Simulation summary

Calculations on rock-salt CdS (space group Fm-3m) (+0.5% uniaxial strain along [110]) with GW (G0W0 from r2SCAN) yield a theoretical smallest direct gap of 2.709 eV. Experimentally, unstrained CdS (P63mc) has a band gap of 2.5 eV.
With SG4, we obtain for K2InGaH4 (space group Amm2) a transverse speed of sound in a polycrystal of 1.937 km/s and an elastic Debye temperature of 237.9 K.
Calculations on VSi2I6 (space group C2/m) with PBEsol+DMFT yield a theoretical band gap of 1.79 eV.
With r2SCAN meta-GGA, we obtain for Mg2Ta2Ti (space group I4/mmm) (remark: without LO-TO splitting) a top optical phonon of 253 cm-1.
With HSE06 hybrid DFT, we obtain for orthorhombic MoSiB4 (space group Immm, orthorhombic) a lowest optical phonon at the zone centre (negative if imaginary) of -170.7 cm⁻¹.
Calculations on monoclinic strontium potassium thallium oxide (Sr2K3TlO4) (space group Cm, monoclinic) with HSE12 yield a theoretical band gap of 2.58 eV.
Calculations on tetragonal Mg-Zr-Ti compound MgZr2Ti (space group P4/mmm, tetragonal) with DFT (PBEsol) yield a density of states within about 0.2 eV of the Fermi level of 0.902 states/eV per atom, a mean Fermi velocity of 2.784 10⁵ m/s, a shear modulus (Hill average) of 37.25 GPa, a Young's modulus (Hill average) of 96.40 GPa, an elastic constant C11 of 155.2 GPa and an elastic constant C12 of 32.05 GPa.
Calculations on SnGe6Si (space group P3m1) (at 0.5 GPa) with N12 yield a volume of 23.6 Å³/atom.
Calculations on orthorhombic V-Ru compound V3Ru (space group Immm, orthorhombic) (fixed Nb3Ru cell) with DFT (PBEsol) yield a density of states within about 0.2 eV of the Fermi level of 0.884 states/eV per atom and a mean Fermi velocity of 3.202 10⁵ m/s.
Calculations on orthorhombic Li2GeSe2Te (space group Imm2, orthorhombic) ((001) biaxial strain, ε = -1.5%) with GLLB-SC yield a theoretical smallest direct gap of 2.310 eV.
With PET-MAD-S 1.6 (machine-learned potential), we obtain for orthorhombic Mo-Rh-Cu compound Mo3Rh2Cu3 (space group Amm2, orthorhombic) (remark: doubtful: it relaxed to a cell whose proportions differ from the given one's by over 8%) a lowest optical phonon at the zone centre (negative if imaginary) of 40.55 cm⁻¹.
With DFT (PBEsol), we obtain for YRu2GeSi (space group I4mm) a resistivity times mean free path, ρλ (in the basal plane) of 16.31 10⁻¹⁶ Ω m², a resistivity times mean free path, ρλ (along c) of 9.461 10⁻¹⁶ Ω m², a Poisson's ratio (Hill average) of 0.298, a longitudinal speed of sound in a polycrystal of 5.701 km/s, a transverse speed of sound in a polycrystal of 3.058 km/s and an elastic Debye temperature of 397.2 K.
Calculations on In2S2Te (space group R3m) with r2SCAN+rVV10 yield a density of states within about 0.2 eV of the Fermi level of 0.229 states/eV per atom.
Calculations on rhombohedral LiCdSeI (space group R3m, rhombohedral) with mBJ (remark: doubtful) yield a hole mass (harmonic mean over directions) of 0.504 m_e.
Calculations on tetragonal Rb2MnI5Br (space group I4mm, tetragonal) with PET-OMat-S (machine-learned potential) yield an energy of formation of -1.03 eV/atom.
With HSE06 hybrid DFT, we obtain for tetragonal zirconium molybdenum nitride (ZrMoN) (space group P4/nmm, tetragonal) (under an applied pressure of 12 GPa) a lowest optical phonon at the zone centre (negative if imaginary) of 146.1 cm⁻¹.
With HSE06 hybrid DFT, we obtain for monoclinic V-In-Ga compound V10InGa (space group C2/m, monoclinic) a density of states within about 0.4 eV of the Fermi level of 0.548 states/eV per atom, a shear modulus (Hill average) of 82.01 GPa, a Young's modulus (Hill average) of 214.0 GPa, a highest zone-centre vibration of the computed cell of 335.4 cm⁻¹, an energy of mixing from V5In and V5Ga in the Cmmm structure of 8.747 meV/atom and a Poisson's ratio (Hill average) of 0.305.
With DFT (PBEsol), we obtain for trigonal Cu-Ag-Sn compound Cu2AgSn2 (space group P-3m1, trigonal) (remark: doubtful) a density of states within about 0.2 eV of the Fermi level of 0.377 states/eV per atom.
With DFT (PBEsol), we obtain for Ni3InSn2 (space group P6/mmm) (+3% biaxial strain in the (0001) plane, other dimensions held) a density of states within about 0.2 eV of the Fermi level of 0.389 states/eV per atom, an energy relative to the unstrained cell of 25.76 meV/atom and a mean in-plane stress, positive in tension of 7.501 GPa.
Calculations on orthorhombic KCaClBr2 (space group Cmcm, orthorhombic) with DFT-LDA yield a volume of 28.1 Å³/atom.
With r2SCAN meta-GGA, we obtain for ZnCu (space group P-6m2) a phonon-limited resistivity at 300 K of 4.2 μΩ cm. Experimentally, ZnCu (Pm-3m) has a resistivity of 6 μΩ cm (298 K).
With r2SCAN meta-GGA, we obtain for trigonal radium zinc fluoride (Ra2ZnF6) (space group P-3m1, trigonal) (remark: doubtful) a hole mass (harmonic mean over directions) of 3.862 m_e.
With DFT-LDA, we obtain for Al3PO7 (space group R3m) a hole mass (harmonic mean over directions) of 2.627 m_e.
Calculations on orthorhombic PbClI (space group Pnma, orthorhombic) with r2SCAN+rVV10 (remark: without LO-TO splitting) yield a top optical phonon of 186 cm-1.